Calculated properties

Q: What does r2SCAN meta-GGA give for Sr2B2O5 (distrontium diborate) in P-1?
A: The volumetric mass density is 3.64 g cm⁻³, the E_hull (compound itself excluded from the hull) is 12 meV atom⁻¹ and the E_coh is 6.37 eV atom⁻¹.

Q: What does DFT (PBE) give for LuZrCl7 in P-1?
A: The atomic volume is 40.9 A^3/atom.

Q: What does r2SCAN meta-GGA give for Ca4TiN4 in P-1?
A: The atomic volume is 15.7 A^3/atom.
Experiment gives it a volume of 15.77 Å³/atom (diffraction).

Task: estimate the RPBE result for tetragonal RbCrF3 perovskite (compare: mixture).
Answer: volume calculated with the RPBE functional 18.18 A^3/atom, RPBE formation energy -2.438 eV atom⁻¹ and largest atomic magnetic moment calculated with the RPBE functional 3.02 Bohr magnetons

Q: What does r2SCAN meta-GGA give for Li2Fe11Pd3N4 in C2/m?
A: The E_f is -0.20 eV atom⁻¹.

Q: What does r2SCAN meta-GGA give for KZnBi in P6_3/mmc?
A: The volumetric mass density is 5.17 g cm⁻³, the E_hull (compound itself excluded from the hull) is -46 meV atom⁻¹, the E_coh is 1.92 eV atom⁻¹ and the density of states at the Fermi level is 0.016 per eV per atom.

Q: What does DFT (PBEsol) give for AlF3 in P42/mnm?
A: The total magnetic moment per atom is 0.00 μB per atom.

Task: estimate the r2SCAN meta-GGA result for Li2IrCuZn2 in P3m1.
Answer: E_f -0.23 eV atom⁻¹

Task: estimate the r2SCAN meta-GGA result for RbGe3NbO9 in P-6c2.
Answer: volumetric mass density 4.05 g cm⁻³, E_hull (compound itself excluded from the hull) 10 meV atom⁻¹ and E_coh 5.32 eV atom⁻¹

Q: What does DFT (PBEsol) give for Ce2Au2ZnGe in Pmc21?
A: The energy to promote an f electron to empty band states (Hubbard-I limit) is 1.8 eV.

Q: What does r2SCAN meta-GGA give for Na3Fe4O8 in P-4?
A: The maximum local magnetic moment is 3.51 Bohr magnetons, the magnetic polarization J is 0.06 T and the energy by which FM order is favored over the best competing order is -360 meV per magnetic atom.

Task: estimate the r2SCAN+rVV10 result for CsCl-type rubidium iodide in Pm-3m.
Answer: E_f -1.71 eV atom⁻¹
Experiment gives RbI (Fm-3m) a formation enthalpy of -328 kJ/mol (298 K).

Task: estimate the r2SCAN meta-GGA result for Sr4CaPtCd2 in Fmmm.
Answer: volumetric mass density 4.81 g cm⁻³, E_hull (compound itself excluded from the hull) 29 meV atom⁻¹, E_coh 2.58 eV atom⁻¹ and density of states at the Fermi level 0.70 per eV per atom

Q: What does r2SCAN+U give for MnAl3O6 in P1?
A: The E_f is -3.01 eV atom⁻¹.

Task: estimate the HSE06 hybrid DFT result for Ba9Dy4Ga2O18 in P-3.
Answer: volumetric mass density 7.01 g cm⁻³ and E_hull (compound itself excluded from the hull) 38 meV atom⁻¹

Q: What does r2SCAN+rVV10 give for SrRh2As2 in I4/mmm?
A: The atomic volume is 19.6 A^3/atom.

Task: estimate the HSEsol result for CaAl2S4 (calcium thioaluminate) in I-4.
Answer: total magnetic moment per atom 0.00 μB per atom

Task: estimate the r2SCAN meta-GGA result for CuSi2N3 in Cmc21.
Answer: volumetric mass density 4.52 g cm⁻³, E_hull (compound itself excluded from the hull) 136 meV atom⁻¹ and E_coh 5.46 eV atom⁻¹

Q: What does r2SCAN meta-GGA give for Pd4CuHg2Sn in Cmmm?
A: The atomic volume is 16.6 A^3/atom.

Q: What does r2SCAN meta-GGA give for EuTa4N5 in P6_3/mmc?
A: The atomic volume is 11.4 A^3/atom.

Q: What does r2SCAN meta-GGA give for Ce2MnN3 in Immm?
A: The maximum local magnetic moment is 2.58 Bohr magnetons, the magnetic polarization J is 0.00 T, the absolute value of the spin polarization at E_F is 0.0 % and the energy by which FM order is favored over the best competing order is -124 meV per magnetic atom.

Q: What does r2SCAN+rVV10 give for KAlF4 in P4/mbm?
A: The total magnetic moment per atom is 0.00 μB per atom.

Task: estimate the r2SCANh result for Ca8Mg8Ti3Si5O32 in Pm.
Answer: E_f -3.24 eV atom⁻¹

Q: What does r2SCAN meta-GGA give for RbHg3Te in P-6m2?
A: The atomic volume is 35.6 A^3/atom.